DFT results

ordered In0.25Ga0.75N [R3m] was studied in PET-MAD-S 1.6 (machine-learned potential), where its direction-averaged lattice contribution to the thermal conductivity at room temperature equals 75.43 W/(m·K), its basal-plane (⊥ c) lattice thermal conductivity at room temperature equals 92.13 W/(m·K), its c-axis component of the lattice thermal conductivity tensor at room temperature equals 42.04 W/(m·K) and its mean phonon thermal conductivity κph at room temperature, excluding phonon-isotope scattering equals 85.16 W/(m·K). As measured, In0.25Ga0.75N (alloy, P63mc) has a thermal conductivity of 2.8 W/(m K) (film, 608 nm, 295 K, time-domain thermoreflectance).
Within PET-OMAD-S (machine-learned potential), Sr2CN2Cl2 [C2/m] is found to have a direction-averaged lattice contribution to the thermal conductivity at room temperature of 3.878 W/(m·K) and a mean phonon thermal conductivity κph at room temperature, excluding phonon-isotope scattering of 3.910 W/(m·K).
Within PET-MAD-S 1.6+D3(BJ) (machine-learned potential), cadmium zinc oxide (CdZn5O6) [P31m] is found to have a direction-averaged lattice contribution to the thermal conductivity at room temperature of 15.06 W/(m·K), a basal-plane (⊥ c) lattice thermal conductivity at room temperature of 14.29 W/(m·K), a c-axis component of the lattice thermal conductivity tensor at room temperature of 16.61 W/(m·K) and a mean phonon thermal conductivity κph at room temperature, excluding phonon-isotope scattering of 16.08 W/(m·K).
Within PET-OMat-S (machine-learned potential), BaMg2PAs [P3m1] is found to have a direction-averaged lattice contribution to the thermal conductivity at room temperature of 4.103 W/(m·K), a basal-plane (⊥ c) lattice thermal conductivity at room temperature of 4.514 W/(m·K), a c-axis component of the lattice thermal conductivity tensor at room temperature of 3.282 W/(m·K) and a mean phonon thermal conductivity κph at room temperature, excluding phonon-isotope scattering of 4.153 W/(m·K).
Na4OBr2 [I4/mmm] was studied in r²SCAN, where its direction-averaged lattice contribution to the thermal conductivity at room temperature equals 1.291 W/(m·K), its basal-plane (⊥ c) lattice thermal conductivity at room temperature equals 1.512 W/(m·K), its c-axis component of the lattice thermal conductivity tensor at room temperature equals 0.848 W/(m·K) and its mean phonon thermal conductivity κph at room temperature, excluding phonon-isotope scattering equals 1.292 W/(m·K).
Within PET-OMat-S (machine-learned potential), GeSi5C6 [P-4m2] is found to have a direction-averaged lattice contribution to the thermal conductivity at room temperature of 176.2 W/(m·K), a basal-plane (⊥ c) lattice thermal conductivity at room temperature of 217.2 W/(m·K), a c-axis component of the lattice thermal conductivity tensor at room temperature of 94.30 W/(m·K) and a mean phonon thermal conductivity κph at room temperature, excluding phonon-isotope scattering of 221.5 W/(m·K).
wakefieldite (yttrium orthovanadate) was studied in r²SCAN, where its direction-averaged lattice contribution to the thermal conductivity at room temperature equals 9.318 W/(m·K), its basal-plane (⊥ c) lattice thermal conductivity at room temperature equals 8.212 W/(m·K), its c-axis component of the lattice thermal conductivity tensor at room temperature equals 11.53 W/(m·K) and its mean phonon thermal conductivity κph at room temperature, excluding phonon-isotope scattering equals 9.329 W/(m·K). In the lab, it shows a thermal conductivity of 7 W/(m K) (single crystal, along a, undoped, approximate literature average), a thermal conductivity of 8.9 W/(m K) (in the basal plane, 295 K, quasi-one-dimensional flash method) and a thermal conductivity of 12.1 W/(m K) (along c, 295 K, quasi-one-dimensional flash method).
ordered In0.25Al0.75N [Amm2] was studied in PET-OMat-S (machine-learned potential), where its direction-averaged lattice contribution to the thermal conductivity at room temperature equals 70.20 W/(m·K) and its mean phonon thermal conductivity κph at room temperature, excluding phonon-isotope scattering equals 70.65 W/(m·K).